Simulation summary

At the HSE level, B1 cadmium monosulfide (+3.6% (111) biaxial strain) shows an average volume per atom of 21.1 Å³ per atom. Experimentally, unstrained CdS (F-43m) has a volume of 24.81 Å³/atom (diffraction).
At the GGA-PBEsol level, orthorhombic La₂LiAuIn₄ (space group Amm2) shows an average volume per atom of 24.1 Å³ per atom.
According to MACE-MPA-0 (machine-learned potential), monoclinic TiZn₂Al₅ (space group C2/m) (-1% (010) biaxial strain) (remark: doubtful) has an average volume per atom of 15.1 Å³ per atom.
At the PET-OMAD-S (machine-learned potential) level, Ba2SrS3 (space group P-3m1) shows an average volume per atom of 30.1 Å³ per atom.
At the r²SCAN level, tetragonal PrAgAl₃ (space group I4mm) (+0.75% (100) biaxial strain) shows an average volume per atom of 20.9 Å³ per atom.
According to mBEEF, cubic In₃AlO (space group Pm3̄m) has an average volume per atom of 21.1 Å³ per atom.
At the GGA-PBEsol level, trigonal Cs₂MoI₃Br₃ (space group P3̄m1) (-2% (0001) biaxial strain) shows an average volume per atom of 35.7 Å³ per atom.
At the PET-OMAD-S (machine-learned potential) level, tetragonal Ba₂LiIn₇ (space group P4̄m2) shows an average volume per atom of 28.5 Å³ per atom.